DFT results

| formula | space group | functional | result | experiment |
|---|---|---|---|---|
| GdAlO3 perovskite | - | optB86b-vdW | incompressibility 194 GPa | bulk modulus = 191 GPa (orthorhombic perovskite, single crystal, single-crystal XRD) |
| CsCl-type YAu | - | optB86b-vdW | enthalpy of formation -0.9 eV/atom | - |
| zabuyelite (Li2CO3) | C2/c | GGA-PBEsol | lattice parameter a 8.328 Å; b 4.980 Å; lattice constant c 6.166 Å; unit-cell angle β 114.32 degrees | a = 8.345, b = 4.975, c = 6.16 Å (4 K, neutron powder diffraction, on the paper's own axes) |
| alpha-B6O | - | B3LYP | incompressibility 234 GPa | bulk modulus = 223 GPa (ceramic, 298 K, with <1% boron, extrapolated to zero porosity) |
| vacancy-ordered double perovskite Rb2TeBr6 | Fm-3m | vdW-DF2 | lattice parameter a 11.070 Å | a = 10.774 Å (synchrotron powder X-ray diffraction) |
| half-Heusler TiNiSn | - | HSEsol | lattice parameter a 5.832 Å | a = 5.941 Å (diffraction) |
| wurtz-kesterite Li2ZnSnSe4 | - | r2SCAN+rVV10, corrected for spin-orbit coupling | enthalpy of formation -0.9 eV/atom | - |
| Ca2MgSi2O7 | P-42_1m | r²SCAN | effective isotropic shear modulus μ 40.5 GPa; polycrystalline elastic modulus E 107 GPa; orientation-averaged Poisson's ratio 0.317; elastic stiffness constant C11 158 GPa; elastic stiffness constant C12 88.9 GPa; elastic stiffness constant C13 54.3 GPa | C11 = 175 GPa (295 K, piezoelectric resonance), C13 = 66 GPa (295 K, piezoelectric resonance) |